Computed values

Crystal	Space group	System	Functional	V/N [Å³ per atom]	experiment
8H-carborundum	-	under biaxial strain of -0.8% in the (0001) plane	MACE-MPA-0 (machine-learned potential)	10.4	unstrained SiC (8-layer polytype, P63mc): volume = 10.34 Å³/atom (diffraction)
Zr3SiO8	P2/m	at 10 GPa	PET-MAD-S 1.6 (machine-learned potential)	11.1	-
GeMn₄O₇	P6₃, no. 173	-	PBE+U	12.1	-
ZrTiN2	P4/mmm	-	DFT (LDA)	10.6	-
Nb₂ZrBa₃O₉	P4/mmm, no. 123	-	DFT-PBEsol	13.9	-
diantimony tritelluride	R-3m, no. 166	under biaxial strain of +2% in the (0001) plane	DFT (LDA)	31.5	unstrained Sb2Te3 (R-3m): volume = 31.97 Å³/atom (302 K, diffraction)
Nb₃BaO₆	R3m, no. 160	+1% uniaxial deformation along [0001]	PET-OMat-S (machine-learned potential)	13.1	unstrained Nb3BaO6 (R3m): volume = 13.19 Å³/atom (diffraction)
TaSbV₂O₁₀	P4, no. 75	under biaxial strain of +0.8% in the (001) plane	DFT-PBEsol	12.9	-
Cd₂PI	R3m, no. 160	under biaxial strain of -1% in the (0001) plane	PET-OMat-S+D3(BJ) (machine-learned potential)	30.8	-
elemental gallium-I	-	-	DFT-r2SCAN	19.2	volume = 19.59 Å³/atom (diffraction)
Co₃PtPd₂O₆	C2/m, no. 12	under biaxial strain of +0.75% in the (010) plane	DFT-PBEsol	10.2	-
HgCs₂O₂	I4/mmm, no. 139	-	MACE-MPA-0 (machine-learned potential)	29.4	volume = 27.46 Å³/atom (diffraction)